Calculated properties

* delafossite cuprous aluminate [R-3m, #166]: PET-OMat-S (machine-learned potential) (remark: without LO-TO splitting) top optical phonon 729 cm⁻¹ [observed: highest zone-centre phonon = 767.2 cm⁻¹ (rhombohedral delafossite, Raman spectroscopy)]
* Ti3MoIr2 [Cmmm], -1% biaxial strain in the (001) plane: GGA-PBEsol (remark: without LO-TO splitting) top optical phonon 302 cm⁻¹
* weberite-type La3TaO7, uniaxially strained by +0.5% along [100]: GGA-PBEsol (remark: without LO-TO splitting) top optical phonon 842 cm⁻¹
* NiAg [R-3m, #166]: PET-OMat-S (machine-learned potential) (remark: without LO-TO splitting) top optical phonon 256 cm⁻¹
* NiAs-type scandium monotelluride [P63/mmc, #194], (11-20) plane strained biaxially by +1%: r²SCAN (remark: without LO-TO splitting) top optical phonon 207 cm⁻¹
* B1 barium telluride, (001) plane strained biaxially by -1.5%: GGA-PBEsol (remark: without LO-TO splitting) top optical phonon 107 cm⁻¹
* strontium peroxide [Cmcm, #63], uniaxially strained by -3% along [100]: r²SCAN (remark: without LO-TO splitting) top optical phonon 884 cm⁻¹ [observed: unstrained SrO2 (I4/mmm): highest zone-centre phonon = 865 cm⁻¹ (powder, Raman)]
* BeMg2Zn2Te5 [R3m, #160], uniaxially strained by +2.4% along [1-100]: GGA-PBEsol (remark: without LO-TO splitting) top optical phonon 469 cm⁻¹
* Nb2CSb [P63/mmc, #194], lattice fixed to that of Hf2CSb: r²SCAN (remark: without LO-TO splitting) top optical phonon 547 cm⁻¹
* SiGe [P63mc, #186], (10-10) plane strained biaxially by +0.5%: Tersoff (force field) (remark: without LO-TO splitting) top optical phonon 445 cm⁻¹ [observed: Si0.5Ge0.5 (diamond-type random alloy, Fd-3m): highest zone-centre phonon = 490 cm⁻¹ (film, 300 K, Raman scattering)]
* BaNa2Y [P4/mmm, #123]: r²SCAN (remark: without LO-TO splitting) top optical phonon 145 cm⁻¹
* Ca3AsBrCl2 [P4/mmm, #123]: vdW-DF2 (remark: without LO-TO splitting) top optical phonon 229 cm⁻¹
* Mg2Al2Se5 [P-3m1, #164]: r2SCAN+D3(BJ) (remark: without LO-TO splitting) top optical phonon 486 cm⁻¹
* Ti2N2S [I4/mmm, #139], lattice fixed to that of Hf2N2S: GGA-PBEsol (remark: without LO-TO splitting) top optical phonon 502 cm⁻¹
* In5P2As3 [Cm, #8], external pressure of 6 GPa: GGA-PBEsol (remark: without LO-TO splitting) top optical phonon 351 cm⁻¹
* NaScBi2O6 [R3], -3% biaxial strain in the (0001) plane: r2SCAN+D3(BJ) (remark: without LO-TO splitting) top optical phonon 600 cm⁻¹